DFT results

- MoWCr4 (F-43m, cubic), 1 + 1 superlattice: DFT (r2SCAN) ρ 10.51 g/cm3, average nearest-neighbor distance 2.524 angstrom, unit-cell parameter a 6.756 angstrom, mean W–neighbor distance (16 nearest neighbors) 2.832 angstrom, mean Mo–neighbor distance (16 nearest neighbors) 2.832 angstrom
- rocksalt InSe (Fm-3m, cubic): DFT (r2SCAN) unit-cell parameter a 5.861 angstrom, ρ 6.392 g/cm3, average nearest-neighbor distance 2.931 angstrom, mean Se–neighbor distance (6 nearest neighbors) 2.931 angstrom [experiment: InSe (phase not stated): density = 5.55 g/cm³]
- Eu2Ir3Pt (R-3m): SOGGA average volume per atom 17.9 Å³/atom
- CrMoAs4 (P-6m2, hexagonal), 1 + 1 superlattice: LAK reflectance at 589 nm 45.15 %, n(589 nm) 4.348, extinction coefficient at 589 nm 1.762, n(193 nm) 1.341, extinction coefficient at 193 nm 2.511
- Hf3Zr3N2 (R32, rhombohedral), 1 + 1 superlattice: WC density of states within about 0.4 eV of the Fermi energy 0.735 states/eV per atom
- ZnCN2 (R-3m, rhombohedral): DFT (PBEsol) B0 124 GPa
- MnCo2 (Fmmm, orthorhombic): PET-OMat-S (machine-learned potential) B0 123 GPa
- Mg2TiVIr2Zn2 (Pmn21, orthorhombic), 2 + 2 superlattice: DFT (r2SCAN) average volume per atom 14.7 Å³/atom
- Ta8MnFeP2 (P4/m, tetragonal), 2 + 2 superlattice: DFT (PBEsol) ρ 14.50 g/cm3, average nearest-neighbor distance 2.542 angstrom, unit-cell parameter a 6.086 angstrom, c-axis length 10.02 angstrom, mean Fe–neighbor distance (10 nearest neighbors) 2.550 angstrom, mean Mn–neighbor distance (10 nearest neighbors) 2.557 angstrom
- RuCo (Pmma, orthorhombic): DFT (PBEsol) net spin moment 0.28 μB/atom
- MnCo3Ga4 (P4/mmm): MS2 net spin moment 0.42 μB/atom
- Y2Ir3Ga (R-3m, rhombohedral): DFT (PBEsol) C33 288.5 GPa, C44 45.34 GPa, VRH Poisson's ratio 0.328, longitudinal acoustic velocity (polycrystalline average) 4.570 km s⁻¹, aggregate shear-wave velocity VS 2.310 km s⁻¹, θD from elastic constants 297.0 K
- Fe2Co4ZnSi (P4/mmm, tetragonal), 1 + 1 superlattice: DFT-LDA net spin moment 1.21 μB/atom
- Co4LiGaGe2 (P4/nmm), 2 + 2 superlattice: PBEsol+SOC density of states within about 0.4 eV of the Fermi energy 0.571 states/eV per atom, highest spin magnetic moment among all atomic sites 0.372 μ_B, largest absolute orbital contribution to an atom's magnetic moment 0.021 μ_B
- rock-salt YN (Fm-3m): MS-B86bl average volume per atom 14.8 Å³/atom [experiment: volume = 14.65 Å³/atom (diffraction)]
- NiPdB (P4/nbm, tetragonal), 2 + 2 superlattice: hybrid DFT (HSE06) average volume per atom 10.2 Å³/atom
- Li4SiGeTe6 (Pmm2, orthorhombic), 1 + 1 superlattice: HISS calculated band-gap energy 1.00 eV
- SmScAs2 (R-3m): TASK density of states within about 0.4 eV of the Fermi energy 1.010 states/eV per atom, spin polarization P close to the Fermi level 80.40 %, highest spin magnetic moment among all atomic sites 5.210 μ_B
- LaZrScSi (Amm2, orthorhombic), 1 + 1 superlattice: DFT (r2SCAN) enthalpy of formation -0.46 eV per atom
- tetragonal BaTiO3 (P4mm, tetragonal): DFT (PBEsol) effective mass of electrons 0.59 m₀ [experiment: electron mass = 6.5 m_e (n-type)]
- AgInS2 (R-3m): DFT (r2SCAN) average volume per atom 20.0 Å³/atom [experiment: volume = 19.76 Å³/atom (diffraction)]
- NbAlCo4 (F-43m, cubic), 1 + 1 superlattice: MS1 density of states within about 0.4 eV of the Fermi energy 1.116 states/eV per atom
- ZnSiSbAs (C2, monoclinic), 3 + 3 superlattice: M06-2X calculated band-gap energy 3.16 eV
- LiPdAu (Imma, orthorhombic), 1 + 1 superlattice: DFT (PBEsol) enthalpy of formation -0.28 eV per atom
- AgAl2S3Br (Cm, monoclinic): MS2 (remark: doubtful: it includes the strain energy of another functional's geometry) enthalpy of formation -0.99 eV per atom
- Sr4RhAu (P4/mmm, tetragonal), 1 + 1 superlattice: DFT (PBEsol) enthalpy of formation -0.32 eV per atom
- CaZnBiH (P3m1, trigonal): PET-OMAD-S+D3(BJ) (machine-learned potential) G_VRH 26.86 GPa, Hill Young's modulus EH 68.40 GPa, C11 102.2 GPa, C12 41.72 GPa, C13 30.81 GPa, C33 60.75 GPa
- LaGaTeSe (Pm, monoclinic), 2 + 2 superlattice: DFT (PBEsol) enthalpy of formation -1.22 eV per atom
- Ti6CN2 (P-31m, trigonal): MACE-MPA-0 (machine-learned potential) C44 30.74 GPa, max. Γ phonon freq. (computed cell) 595.0 cm^-1, VRH Poisson's ratio 0.326, longitudinal acoustic velocity (polycrystalline average) 7.303 km s⁻¹, aggregate shear-wave velocity VS 3.713 km s⁻¹, θD from elastic constants 531.5 K
- NbN (P-62m): hybrid DFT (HSE06) calculated band-gap energy 0.00 eV [experiment: NbN (phase not stated): band gap = 0 eV (a metal, no gap)]
- Nb6GaPt (Pm-3, cubic): PBEsol+SOC density of states within about 0.4 eV of the Fermi energy 1.159 states/eV per atom
- V4MnCrAl2 (Pmmm, orthorhombic), 2 + 2 superlattice: DFT (r2SCAN) density of states within about 0.4 eV of the Fermi energy 1.003 states/eV per atom